Simulation summary

| crystal | symmetry | system | method | remark | highest zone-center phonon frequency [cm⁻¹] | measured |
|---|---|---|---|---|---|---|
| hexagonal BN | - | - | optB88-vdW | without LO-TO splitting | 1353 | highest zone-centre phonon = 1367 cm⁻¹ (hexagonal, AA' stacking, infrared spectroscopy) |
| HfTe2I2 | - | isolated sheet | PET-OMat-S (machine-learned potential) | without LO-TO splitting | 216 | - |
| monoclinic Ta6C5 | #12 | - | PET-OMat-S (machine-learned potential) | without LO-TO splitting | 700 | - |
| LiCNS | P63mc | - | PBEsol | without LO-TO splitting | 2219 | - |